| Formula | Space group | System | Method | Remark | Result | experiment |
|---|---|---|---|---|---|---|
| Ba2Lu2O5 | Ima2, #46 | biaxial ε_∥ = +1.5%, (100) plane | r2SCAN meta-GGA | - | calculated smallest direct gap 2.749 eV | - |
| Y4Ir7Pb6 | Im-3m, #229 | - | r2SCAN+SOC | - | density of states within about 0.4 eV of the Fermi level 0.397 states/eV per atom | - |
| C8H7BrO2Ru | P-1, #2 | - | HSE06+D3(BJ) | - | calculated smallest direct gap 3.835 eV | - |
| TiNb4 | C2/m | -0.8% uniaxial strain along [100] | PET-OMat-S (machine-learned potential) | - | volume 18.0 Å³/atom | - |
| PdAu2 | Fmmm, #69 | - | PET-OMat-S (machine-learned potential) | - | volume 17.0 Å³/atom | - |
| Hf3Pd | Pm-3n, #223 | - | r2SCAN meta-GGA | - | volume 19.6 Å³/atom | - |
| InAl3PAs3 | Pmm2, #25 | -1.6% [001] uniaxial strain | GGA-PBEsol | - | calculated smallest direct gap 1.203 eV | - |
| Nb2MnFeIr2Al2 | P-4m2 | - | r2SCAN meta-GGA | without LO-TO splitting | top optical phonon 358 cm-1 | - |
| TiTaNiGa5 | P4/mmm, #123 | - | vdW-DF | - | calculated band gap 0.00 eV | - |
| TiAlMo12 | P2/m, #10 | - | r2SCAN meta-GGA | - | shortest distance from Mo to its first shell of neighbours 2.647 Å; longest distance from Mo to its first shell of neighbours 3.172 Å | - |
| TaMoS2Te2 | R3m | - | r2SCAN+D3(BJ) | - | density of states within about 0.2 eV of the Fermi level 0.528 states/eV per atom | - |
| Co5Ir | P4/mmm | -1.5% biaxial strain in the (001) plane, other dimensions held | GGA-PBEsol | doubtful | energy relative to the unstrained cell 9.908 meV/atom | - |
| Sn3Se2Te | P-3m1, #164 | - | optB88-vdW | - | bulk modulus 46 GPa | - |
| CaMn2P2 | I4/mmm, #139 | opposite spins on successive (001) layers | SOGGA11 | - | density of states within about 0.4 eV of the Fermi level 0.883 states/eV per atom; largest spin moment on one atom 0.870 μB | CaMn2P2 (P-3m1): ordered moment = 4.2 μB (single crystal, for Mn, 6 K, single-crystal neutron diffraction) |
| TiMoS4 | P-6m2 | +2% biaxial strain in the (0001) plane, other dimensions held | r2SCAN+D3(BJ) | - | mean distance to the nearest neighbour 2.432 Å; shortest distance from Mo to its first shell of neighbours 2.435 Å; longest distance from Mo to its first shell of neighbours 2.435 Å | - |
| HfMoW2Si4 | Pmmm, #47 | - | PET-OMat-S (machine-learned potential) | - | volume 15.3 Å³/atom | - |